With PET-OMat-S (machine-learned potential), we obtain for ordered Ti$_{0.75}$Hf$_{0.25}$C in Cmmm (-2% biaxial strain parallel to (001)) a V/N of 10.5 Å^3/atom.
Calculations on Rb4CsH5 in R-3m with vdW-DF2 (remark: doubtful) yield a directionally averaged hole effective mass (harmonic mean) of 0.894 m₀.
With hybrid DFT (HSE06), we obtain for Na$_{5}$H$_{4}$F in R$\bar{3}$m (+1% biaxial strain parallel to (0001)) a V/N of 13.8 Å^3/atom.
Calculations on In$_{7}$AsSb$_{6}$ in I$\bar{4}$m2 with hybrid DFT (HSE06) yield a ΔE$_{f}$ of -0.24 eV/atom.
Calculations on Zr$_{6}$CN$_{4}$O in C2 (+3% biaxial strain parallel to (001)) with DFT (r2SCAN) yield an a of 5.811 Å, a cell parameter along the b axis of 10.09 Å, a c-axis lattice parameter of 5.561 Å, a theoretical density of 6.858 g cm⁻³, an average nearest-neighbour interatomic distance of 2.276 Å and a shortest C nearest-neighbour distance of 2.256 Å.
With BEEF-vdW, we obtain for ordered NbMn$_{2}$Ge$_{0.5}$Si$_{0.5}$ in P4/mmm a density of electronic states g(E) within roughly 0.2 eV on either side of the Fermi level of 0.874 states/eV per atom, a spin polarization around the Fermi energy of -67.84 % and a max. atomic spin moment m$_{s}$ of 0.485 μ_B.
With DFT-PBEsol, we obtain for Co5Ag3 in P3m1 (no spin) a density of electronic states g(E) within roughly 0.2 eV on either side of the Fermi level of 2.296 states/eV per atom and a ΔE vs. the FM-initialized calculation of 269.9 meV per Co atom.
Calculations on ordered SnTe$_{0.125}$Se$_{0.875}$ in Cm (lattice parameters set to Sn$_{8}$TeS$_{7}$ values) with hybrid DFT (HSE06) yield a calculated direct gap E$_{g}$,dir of 0.882 eV.
With PET-MAD-S 1.6 (machine-learned potential), we obtain for SnIr$_{7}$ in Fm$\bar{3}$m (remark: without LO-TO splitting) a highest-frequency Γ mode without LO–TO splitting of 223 cm⁻¹.
With DFT-PBEsol, we obtain for ordered HfVSi$_{0.5}$Ge$_{0.5}$ in Cmcm a ΔE$_{f}$ of -0.71 eV/atom.
With hybrid DFT (HSE06), we obtain for NiPt$_{4}$Fe$_{5}$ in Pmmm (+3.6% (001) biaxial strain, out-of-plane dimension fixed) a magnetic moment per atom of 1.89 μ_B/atom.
With HSE06+D3, we obtain for Sb$_{4}$S$_{2}$TeSeCl$_{4}$ in Cm a calculated direct gap E$_{g}$,dir of 2.119 eV.
With DFT (r2SCAN), we obtain for CdAgSr$_{2}$ in P2$_{1}$/m a density of electronic states g(E) within roughly 0.2 eV on either side of the Fermi level of 0.741 states/eV per atom, an arithmetic mean of the Voigt and Reuss shear moduli of 11.15 GPa, an E$_{VRH}$ of 29.41 GPa, a Poisson's ratio ν$_{H}$ in the Hill approximation of 0.319, an aggregate compressional wave velocity V$_{P}$ of 2.938 km s⁻¹ and a polycrystalline transverse sound velocity of 1.514 km s⁻¹.
With hybrid DFT (HSE06), we obtain for Nb$_{3}$Bi$_{4}$LiO$_{14}$ in C2/c (sheared by +3% between the [001] and [010] axes) an average nearest-neighbour interatomic distance of 1.975 Å, a shortest Nb nearest-neighbour distance of 1.849 Å and a maximum first-shell bond length around niobium of 2.229 Å.
With DFT (r2SCAN), we obtain for cubic VSrO$_{3}$ a density of electronic states g(E) within roughly 0.2 eV on either side of the Fermi level of 0.293 states/eV per atom, a spin polarization around the Fermi energy of 92.66 % and a max. atomic spin moment m$_{s}$ of 0.884 μ_B.
Calculations on RuCrTi2N4 in P-6m2, hexagonal with LAK (remark: doubtful: it includes the strain energy of another functional's geometry) yield a ΔE$_{f}$ of -0.59 eV/atom.
Calculations on Au5Ag4Sn in P3m1 with DFT (r2SCAN) yield a theoretical density of 12.56 g cm⁻³, an average nearest-neighbour interatomic distance of 2.746 Å, an a of 4.542 Å, a c-axis lattice parameter of 11.36 Å and a Sn-site bond length averaged over the 11 nearest neighbours of 2.954 Å.
With hybrid DFT (HSE06), we obtain for Cs2TiF2Br4 in C2/m a calculated bandgap of 2.71 eV.
Calculations on IrCo$_{3}$Fe$_{2}$Ti$_{6}$ in I4mm with DFT-PBEsol yield a V/N of 13.0 Å^3/atom.
Calculations on Mo$_{5}$W$_{2}$ in I4/mmm with DFT (r2SCAN) yield a density of electronic states g(E) within roughly 0.2 eV on either side of the Fermi level of 0.525 states/eV per atom, an arithmetic mean of the Voigt and Reuss shear moduli of 135.0 GPa, an E$_{VRH}$ of 350.1 GPa, a c$_{11}$ of 509.5 GPa, a c$_{12}$ of 176.6 GPa and a c$_{13}$ of 174.1 GPa.
Calculations on Sn$_{5}$C in Fmmm with DFT (r2SCAN) yield a calculated bandgap of 0.00 eV.
Calculations on ordered Bi$_{2}$Se$_{1.5}$Te$_{1.5}$ in R3m (+2.4% [11$\bar{2}$0] uniaxial strain) with HSE06+D3 yield a calculated bandgap of 0.57 eV.
Calculations on rock-salt GaTe in Fm$\bar{3}$m (-0.5% [110] uniaxial strain) with DFT (r2SCAN) yield a V/N of 25.1 Å^3/atom. Experiment gives unstrained GaTe (C2/m) a volume of 29.94 Å³/atom (diffraction).
Calculations on FeCaSb$_{2}$O$_{6}$ in R3 with PBEsol+DMFT yield a max. long-lived d moment (PM state) of 3.846 μ_B and a max. instantaneous d moment of 3.869 μ_B.
With DFT-PBEsol, we obtain for Ta2WCo5Ni4 in Pmm2 a density of electronic states g(E) within roughly 0.4 eV on either side of the Fermi level of 0.633 states/eV per atom.
With DFT-PBEsol, we obtain for In$_{4}$Cu$_{6}$AgAu in P3m1 a density of electronic states g(E) within roughly 0.4 eV on either side of the Fermi level of 0.237 states/eV per atom.
With HISS, we obtain for In$_{3}$Ag$_{13}$ in Amm2 (under uniaxial strain of +2% in the [100] direction, other dimensions fixed) a calculated bandgap of 0.00 eV.
With MACE-MPA-0 (machine-learned potential), we obtain for SrMg2Sb2O8 in P-3 a B$_{0}$ of 62 GPa.
Calculations on C$_{26}$H$_{34}$N$_{4}$ in P$\bar{1}$ (pressurized to 2 GPa) with SCC-DFTB+LJ (tight binding) (remark: doubtful) yield a directionally averaged hole effective mass (harmonic mean) of 4.261 m₀.
Calculations on ordered Sr$_{1.5}$Ca$_{1.5}$Ge$_{5}$ in C2 with DFT (r2SCAN) yield an average distance from the Ge site to its first coordination shell of 3.117 Å.
With SCAN, we obtain for Sr4Ir4Ga2PbGe in I4mm a density of electronic states g(E) within roughly 0.4 eV on either side of the Fermi level of 0.460 states/eV per atom.
With HSEsol+SOC, we obtain for RhIrZrMg in P$\bar{4}$2m a calculated bandgap of 0.00 eV.